Cd3Bi2S2Cl8 (space group C2/m) | r2SCAN+D4 | volume: 26 Å³/atom
Ta2TiWCo8 (space group P-4m2), 6 GPa | DFT (r2SCAN) | density of states within about 0.4 eV of the Fermi level: 1.054 states/eV per atom | spin polarisation near the Fermi level: -13.11 % | largest spin moment on one atom: 1.493 μB
In6S2OSe6 (space group Imm2) | hybrid DFT (HSE06) | calculated smallest direct gap: 2.063 eV
Sn5C3Ge2 (space group P3m1) | PET-OMAD-S (machine-learned potential) | volume: 20 Å³/atom
MgZn3S4 (space group P-43m) | hybrid DFT (HSE06) | elastic constant C44: 41.73 GPa | Poisson's ratio (Hill average): 0.315 | longitudinal speed of sound in a polycrystal: 5.612 km/s | transverse speed of sound in a polycrystal: 2.919 km/s | elastic Debye temperature: 354.6 K
RbReF6 (space group Fm-3m) | DFT (LDA) | spin polarisation near the Fermi level: 100 % | largest spin moment on one atom: 1.480 μB
MnCoIn (space group I4mm) | hybrid DFT (HSE06) | magnetic moment: 1.8 μB/atom
Sb3Se3O (space group P6_3/m) | SG4 (remark: doubtful) | density of states within about 0.4 eV of the Fermi level: 0.302 states/eV per atom
Gd2ScO2 (space group I4/mmm) | PET-OMat-S (machine-learned potential) | shear modulus (Hill average): 19.60 GPa | Young's modulus (Hill average): 48.26 GPa | elastic constant C11: 82.40 GPa | elastic constant C12: 40.39 GPa | elastic constant C13: 18.82 GPa | elastic constant C33: 21.94 GPa
Hf3VN (space group Pm-3m) | DFT (r2SCAN) | volume: 17 Å³/atom
BaNbS3 (space group Pm-3m), +1% biaxial strain parallel to (001) | DFT (PBEsol) | density of states within about 0.2 eV of the Fermi level: 0.284 states/eV per atom | energy relative to the unstrained cell: 2.316 meV/atom | mean in-plane stress, positive in tension: 1.746 GPa
C7H7BrN2O (space group P-1) | DFT (LDA) (remark: doubtful: it includes the strain energy of another functional's geometry) | formation energy: -0.3 eV/atom
Ir2Ga5 (space group C2/c) | OFR2 | density of states within about 0.4 eV of the Fermi level: 0.184 states/eV per atom
B2 TiCo | DFT (PBEsol) | bulk modulus: 177 GPa [measured: bulk modulus 154 GPa]
BaAg2Pd (space group Cmcm), +0.8% biaxial strain parallel to (100) | DFT (r2SCAN) | lattice constant a: 4.498 Å | lattice constant b: 11.13 Å | lattice constant c: 8.048 Å | density: 7.574 g/cm³ | mean distance to the nearest neighbour: 2.843 Å | shortest distance from Pd to its first shell of neighbours: 2.756 Å
MnVSe3 (space group P2_1/m) | hybrid DFT (HSE06) (remark: doubtful: it includes the strain energy of another functional's geometry) | formation energy: -0.9 eV/atom
Sr2Ga2Se5 (space group Ima2) | DFT (PBEsol) | volume: 27 Å³/atom
Ni2TaAl (space group P4/mmm) | DFT (PBEsol) | volume: 13 Å³/atom
Nb5W4Cr (space group P4/mmm) | SevenNet-l3i5 (machine-learned potential) (remark: without LO-TO splitting) | highest zone-center phonon: 240 cm-1
CaIn2CdCl6 (space group R3) | PET-OMAD-S (machine-learned potential) | shear modulus (Hill average): 7.41 GPa | Young's modulus (Hill average): 20.30 GPa | elastic constant C11: 43.35 GPa | elastic constant C12: 31.90 GPa | elastic constant C13: 19.77 GPa | elastic constant C33: 25.14 GPa
Ca3CdO (space group Pm-3m) | r2SCAN-L | density of states within about 0.2 eV of the Fermi level: 0.555 states/eV per atom
Hf5Ru (space group P4/mmm) | DFT (r2SCAN) | density: 13.49 g/cm³ | mean distance to the nearest neighbour: 2.954 Å | lattice constant a: 3.215 Å | lattice constant c: 11.83 Å | mean distance from the Hf site to its first shell of neighbours: 3.140 Å
Ba2AuNiSb2 (space group P-6m2) | MACE-MPA-0 (machine-learned potential) | bulk modulus: 48 GPa
Hf4MgGaN2 (space group P-6m2) | RPA@r2SCAN | formation energy: -1.0 eV/atom